Calculated properties

G0W0@r²SCAN run on Cu3PS4 (Pmn21), on the r2SCAN structure finished: calculated smallest valence-to-conduction band separation at the same k-point = 2.23 eV
GW (G0W0@r²SCAN) run on Cu2MgO4 (Pbcm) finished: calculated smallest valence-to-conduction band separation at the same k-point = 1.63 eV, bandgap calculated with spin–orbit coupling (SOC) = 1.51 eV, calculated smallest same-k valence-to-conduction gap with SOC = 1.63 eV
GW (G0W0@r²SCAN) run on AgCO2 (P21/c) finished: calculated smallest valence-to-conduction band separation at the same k-point = 5.01 eV, quasiparticle weight at the valence band maximum = 0.76, quasi-particle pole strength at the conduction band bottom = 0.80, bandgap calculated with spin–orbit coupling (SOC) = 4.93 eV, calculated smallest same-k valence-to-conduction gap with SOC = 4.99 eV
GW (G0W0@r²SCAN) run on trigonal LBGO (P31, no. 144) finished: calculated smallest valence-to-conduction band separation at the same k-point = 7.14 eV, bandgap calculated with spin–orbit coupling (SOC) = 7.13 eV, calculated smallest same-k valence-to-conduction gap with SOC = 7.15 eV
G0W0@r²SCAN, plus r²SCAN's shift by spin-orbit coupling run on β-silver monoiodide, on the r2SCAN+rVV10 structure finished: calculated smallest valence-to-conduction band separation at the same k-point = 2.92 eV; vs expt.: band gap = 2.8 eV
HSE06 run on cubic Ca8N5 (F-43m, no. 216) finished: calculated smallest valence-to-conduction band separation at the same k-point = 1.08 eV
G0W0@PBE run on orthorhombic Cu3BiS3 (P212121, no. 19), on the r2SCAN structure finished: calculated smallest valence-to-conduction band separation at the same k-point = 1.72 eV; vs expt.: Cu3BiS3 (P212121): smallest direct gap = 1.18 eV (film, 80 K, optical absorption onset)
G0W0@r²SCAN, plus r²SCAN's shift by spin-orbit coupling run on tetragonal thorium oxide selenide (P4/nmm, no. 129), on the r2SCAN structure finished: calculated smallest valence-to-conduction band separation at the same k-point = 1.76 eV; vs expt.: band gap = 1.65 eV (single crystal, single-crystal optical absorption)